## potassium titanium telluride K6TiTe4 (P6_3mc, #186)
r2SCAN meta-GGA results
heat of formation: -1.14 eV per atom

## LaMgGeH (P-6m2)
GGA-PBE results
D_calc: 5.17 g/cm3
cohesive energy: 3.58 eV per atom

## intermetallic Gd4Mg3Au9 (Pm-3m, #221)
GGA-PBE results
bulk modulus B: 82 GPa

## NaBaTeF (P4/nmm, #129)
r2SCAN+rVV10 results
heat of formation: -2.54 eV per atom

## potassium copper manganese telluride KCuMnTe2 (I-4m2, #119)
a test of r2SCAN's magnetic order (no splitting calculated) results
average altermagnetic spin splitting (HSE06): 0.000 eV

## La3SnN (Pm-3m)
r2SCAN meta-GGA results
modulus of rigidity: 44 GPa
elastic modulus: 111 GPa

## Mn2CoCuSb2 (R3m)
r2SCAN meta-GGA results
D_calc: 7.55 g/cm3
E_compound − E_competing phases: 8 meV atom⁻¹
cohesive energy: 3.53 eV per atom
DOS(EF): 0.31 per eV per atom

## KCu2Mg2V3O12 (C2/c, #15)
r2SCAN meta-GGA results
heat of formation: -2.31 eV per atom

## LiPb2NbO5 (P4mm)
r2SCAN meta-GGA results
cell volume per atom: 15.5 Å³/atom

## cesium copper cobalt oxide Cs3CuCoO5 (P-1, #2)
r2SCAN meta-GGA results
D_calc: 4.54 g/cm3
E_compound − E_competing phases: 55 meV atom⁻¹
cohesive energy: 3.77 eV per atom

## NbO2F (P3_121, #152), ISPIN = 1
r2SCAN+rVV10 results
heat of formation: -3.11 eV per atom

## intermetallic K3AuSn4 (Pmmn, #59)
r2SCAN meta-GGA results
cell volume per atom: 36.5 Å³/atom

## lithium lead fluoride Li2PbF6 (P4_2/mnm, #136)
HSEsol results
heat of formation: -2.50 eV per atom

## Hf(SeO3)2 (Pnnm, #58)
r2SCAN meta-GGA results
cell volume per atom: 17.5 Å³/atom

## lithium bismuth sulfide Li5BiS4 (R-3m, #166)
r2SCAN+rVV10 results
D_calc: 3.41 g/cm3
cohesive energy: 3.53 eV per atom

## SrUO4 (Pbcm)
r2SCAN meta-GGA results
D_calc: 7.22 g/cm3
E_compound − E_competing phases: 19 meV atom⁻¹
cohesive energy: 6.54 eV per atom

## Tm2O2Se (P6_3/mmc, #194)
r2SCAN meta-GGA results
remark: 4f levels left out
calculated E_gap: 2.47 eV

## lutetium bismuth fluoride LuBiF6 (P-6m2, #187)
r2SCAN meta-GGA results
total magnetic moment per atom: 0.00 μB/atom

## RaZrSe3 (Pm-3m)
HSE06 hybrid DFT results
calculated E_gap: 0.75 eV

## tantalum sulfide Ta3S4 (P-3m1, #164)
r2SCAN+rVV10 results
total magnetic moment per atom: 0.00 μB/atom

## Ti2N2ICl (P2_1/m, #11)
r2SCAN meta-GGA results
total magnetic moment per atom: 0.00 μB/atom

## iron fluoride FeF3 (P6/mmm, #191), element: Fe
r2SCAN+U+V (U and V by linear response) results
highest r2SCAN+U+V on-site magnetic moment: 4.10 Bohr magnetons

## FeNbSe2 (P3m1), double counting: fixed, kelvin: 600
PBEsol+DMFT at 600 K with a fixed double counting results
magnetic-ion share of the DMFT DOS at the gap edge where that share is smaller (0 if gapless or if a wide band sets the gap): 0.0 %

## tantalum nickel nitride Ta3NiN (Cmcm, #63)
r2SCAN meta-GGA results
cell volume per atom: 13.7 Å³/atom

## VOF (P21/c)
r2SCAN+U results
heat of formation: -2.83 eV per atom

## copper scandium selenide Cu3ScSe3 (R-3, #148)
HSE06 hybrid DFT results
calculated min. direct gap: 1.84 eV

## P3O5F3 (P1, #1)
r2SCAN+D4 results
total magnetic moment per atom: 0.00 μB/atom

## potassium lanthanum technetium oxide KLaTc2O6 (P4/mmm, #123)
r2SCAN+rVV10 results
calculated min. direct gap: 1.69 eV

## intermetallic TiFe (Cmmm, #65)
r2SCAN meta-GGA results
heat of formation: -0.18 eV per atom
observed: TiFe (Pm-3m): formation enthalpy = -45 kJ/mol (at 298 K, by solution calorimetry)

## intermetallic TiAuGa (F-43m, #216)
HISS results
calculated HISS band gap: 0.99 eV
calculated HISS minimum direct gap minus fundamental gap: 0.58 eV

## intermetallic TiAl2 (Immm, #71)
r2SCAN meta-GGA results
heat of formation: -0.20 eV per atom

## zinc fluoride ZnF2 (Fd-3m, #227)
GGA-PBE results
heat of formation: -2.19 eV per atom
observed: ZnF2 (P42/mnm): formation enthalpy = -736.4 kJ/mol (298 K)